Computed values

We ran DFT (r2SCAN) on Yb<sub>3</sub>InC (Pm-3m) (-1% strain applied along the [111] axis) and found that its volume is 24.6 A^3/atom.
We ran DFT (r2SCAN) on In<sub>2</sub>GaB<sub>2</sub>N<sub>5</sub> (Cm) and found that its volume is 10.2 A^3/atom.
We ran r2SCAN+D3(BJ) on GaSF (P3m1) (pressurized to 2 GPa) and found that its volume is 18.2 A^3/atom.
We ran DFT-PBEsol on Hf<sub>3</sub>Zr<sub>2</sub>MnGaSb<sub>2</sub> (Amm2) (non-spin-polarized) and found that its volume is 20.2 A^3/atom.
We ran DFT (r2SCAN) on Li<sub>2</sub>MgTiS<sub>4</sub> (I-4) and found that its volume is 21.4 A^3/atom.
When Sc<sub>2</sub>Ir<sub>2</sub>Zn (Immm) is calculated with PET-OMat-S (machine-learned potential), the volume is 17.8 A^3/atom.
When Cs<sub>2</sub>HAuBr<sub>6</sub> (I4/mmm) is calculated with DFT-PBEsol, the volume is 31.8 A^3/atom.
We ran PET-OMat-S (machine-learned potential) on Ir<sub>8</sub>Ni<sub>3</sub> (C2/m) and found that its volume is 13.6 A^3/atom.
When Ta<sub>5</sub>CN<sub>4</sub> (R-3m) (pressurized to 1.5 GPa) is calculated with hybrid DFT (HSE06), the volume is 10.6 A^3/atom.
We ran DFT-PBEsol on NaLu<sub>2</sub>NbO<sub>6</sub> (P2<sub>1</sub>/c) and found that its volume is 12.3 A^3/atom.
When Pd2Te3 (R-3m) is calculated with r2SCAN+rVV10, the volume is 23.7 A^3/atom.
We ran DFT-PBEsol on CrCo<sub>2</sub>Ge (P4/mmm) (biaxial ε<sub>∥</sub> = -0.8%, (110) plane) and found that its volume is 11.4 A^3/atom.
When PdAu<sub>6</sub>Ga (I4/mmm) is calculated with DFT (LDA), the volume is 16.3 A^3/atom.
When CSe<sub>2</sub> (carbon diselenide) (P4<sub>2</sub>/mnm) is calculated with HSE06+D3, the volume is 35.7 A^3/atom.
When TbFe4Au (F-43m) is calculated with DFT-PBEsol, the volume is 14.1 A^3/atom.
When Bi2Os2O7 (Fd-3m) is calculated with DFT (r2SCAN), the volume is 12.7 A^3/atom.
We ran DFT (r2SCAN) on zinc orthosilicate-V (biaxial ε<sub>∥</sub> = +1.5%, (001) plane) and found that its volume is 10.0 A^3/atom. Experimentally, unstrained Zn2SiO4 (Imma) has a volume of 9.90 Å³/atom (diffraction).
We ran DFT (LDA) on In<sub>3</sub>S (Imm2) (remark: doubtful: it relaxed to a cell whose proportions differ from the given one's by over 8%) and found that its volume is 24.4 A^3/atom.
When V6MnCo (Pm-3) is calculated with SevenNet-l3i5 (machine-learned potential), the volume is 12.6 A^3/atom.
We ran DFT (r2SCAN) on Ba<sub>4</sub>IrSe<sub>6</sub> (R-3c) and found that its volume is 30.5 A^3/atom.
When CH6F6N3As (R-3m) (at 3 GPa) is calculated with r2SCAN+D3(BJ), the volume is 8.4 A^3/atom.
We ran SevenNet-0 (machine-learned potential) on La<sub>2</sub>NiVO<sub>6</sub> (R-3) (pressurized to 3 GPa) and found that its volume is 12.0 A^3/atom.
When C<sub>14</sub>H<sub>8</sub>Fe<sub>2</sub>N<sub>6</sub>O<sub>4</sub>S<sub>4</sub> (P-1) is calculated with HSE06+D3, the volume is 13.2 A^3/atom. As measured, it has a volume of 12.81 Å³/atom (273 K, diffraction).
We ran HISS on ReFeCoGe (F-43m) and found that its volume is 12.3 A^3/atom.